Calculated properties

We ran r2SCAN meta-GGA on CdMgK<sub>2</sub>As<sub>2</sub> (P-4m2, tetragonal) and found that its ΔE<sub>f</sub> is -0.7 eV/atom. When SrBa<sub>5</sub>B<sub>2</sub>P<sub>2</sub>O<sub>6</sub> (P-6m2, hexagonal) is calculated with MACE-MPA-0 (machine-learned potential), the ΔE<sub>f</sub> is -2.4 eV/atom. When YAgSe2 (C2/m) is calculated with GGA-PBEsol, the V/N is 25 A^3/atom. When AuTaTi (P4/nmm, tetragonal) is calculated with rev-vdW-DF2, the N(E) within ~0.2 eV of E<sub>F</sub> is 0.924 states/eV per atom. We ran GGA-PBEsol on Cs<sub>4</sub>SSe (R-3m, rhombohedral) (remark: doubtful) and found that its m<sub>h</sub>* (harmonic average over directions) is 1.907 m_e. We ran MACE-MPA-0 (machine-learned potential) on ZnPt<sub>2</sub>Sc<sub>3</sub> (P4/mmm, tetragonal) and found that its ΔE<sub>f</sub> is -1.0 eV/atom. We ran r2SCAN meta-GGA on calcite-type MgCO<sub>3</sub> (at 10 GPa) and found that its bulk modulus B<sub>0</sub> is 167 GPa. Experimentally, MgCO3 (magnesite, R-3c) at ambient pressure has a bulk modulus of 114 GPa. When Zn<sub>2</sub>MgF<sub>6</sub> (P-31m, trigonal) is calculated with rMS-RPBEl, the V/N is 12 A^3/atom. When Bi<sub>3</sub>Sn<sub>4</sub>Mg<sub>2</sub>As (Cm, monoclinic) is calculated with HSE06 hybrid DFT, the calculated band gap is 0.0 eV. We ran r2SCAN meta-GGA on PtCuPd<sub>4</sub>Fe<sub>2</sub> (Cmmm, orthorhombic) (at 16 GPa) and found that its lowest zone-center optical phonon frequency (negative if imaginary) is 55.39 cm^-1. When Li3RhO4 (Cmmm) is calculated with vdW-DF2 (remark: not the ground state), the V/N is 10 A^3/atom. When SeOF<sub>2</sub> (P2<sub>1</sub>/m, monoclinic) is calculated with r²SCAN+D3(BJ), the lowest zone-center optical phonon frequency (negative if imaginary) is 55.24 cm^-1. When SnGe<sub>6</sub>Si (R3m, rhombohedral) is calculated with r2SCAN meta-GGA (remark: without LO-TO splitting), the maximum zone-center phonon frequency (no LO-TO splitting) is 386 cm^-1. We ran DFT-LDA on Mo<sub>2</sub>P<sub>3</sub> (P-6m2, hexagonal) (+2.25% biaxial strain parallel to (0001), zero out-of-plane strain) and found that its N(E) within ~0.2 eV of E<sub>F</sub> is 0.223 states/eV per atom, its strain energy E<sub>s</sub> is 16.20 meV/atom and its average in-plane normal stress (+ tensile, − compressive) is 7.489 GPa. When HfPtRhIn (F-43m) is calculated with SevenNet-0 (machine-learned potential) (remark: doubtful: the cell is unstable against strain in DFT), the single-crystal elastic constant C11 is 156.1 GPa, the single-crystal elastic constant C12 is 172.1 GPa and the single-crystal elastic constant C44 is 51.59 GPa. When NbO<sub>2</sub> (R3m, rhombohedral) is calculated with rVV10, the V/N is 13 A^3/atom. In the lab, NbO2 (I41/a) shows a volume of 11.68 Å³/atom (diffraction). When RhF<sub>3</sub> (R-3c, rhombohedral) is calculated with r²SCAN+D3(BJ)-ATM, the static relative permittivity is 7. When Ba2MnH7 (Cm) (on the lattice of Ba2ReH7) is calculated with r2SCAN meta-GGA (remark: without LO-TO splitting), the maximum zone-center phonon frequency (no LO-TO splitting) is 1810 cm^-1. We ran r2SCAN meta-GGA on Al<sub>9</sub>MoNb<sub>2</sub> (Fmmm, orthorhombic) and found that its average distance between Mo and its 12 nearest neighbours is 2.797 angstrom. We ran MACE-MPA-0 (machine-learned potential) on Ta<sub>2</sub>HfC<sub>3</sub> (P-3m1, trigonal) and found that its ΔE<sub>f</sub> is -0.5 eV/atom. We ran GGA-PBEsol on HfZr2SiO8 (I-42m) (at 10 GPa) and found that its lowest zone-center optical phonon frequency (negative if imaginary) is 134.4 cm^-1, its one-third of the trace of the high-frequency dielectric tensor is 4.927, its direction-averaged n(0) is 2.220 and its birefringence (n<sub>e</sub> − n<sub>o</sub>) is -0.074. We ran PET-OMat-S (machine-learned potential) on In2AlGaTe4 (P1, no. 1) and found that its V/N is 33 A^3/atom. When Ag<sub>3</sub>Cu<sub>2</sub> (C2/m, monoclinic) is calculated with HSE06 hybrid DFT (remark: doubtful: it relaxed to a cell whose proportions differ from the given one's by over 8%; without LO-TO splitting), the maximum zone-center phonon frequency (no LO-TO splitting) is 172 cm^-1. When Al<sub>2</sub>Ga<sub>3</sub>P<sub>2</sub>Sb<sub>3</sub> (R3m, rhombohedral) is calculated with HISS, the calculated band gap is 1.3 eV.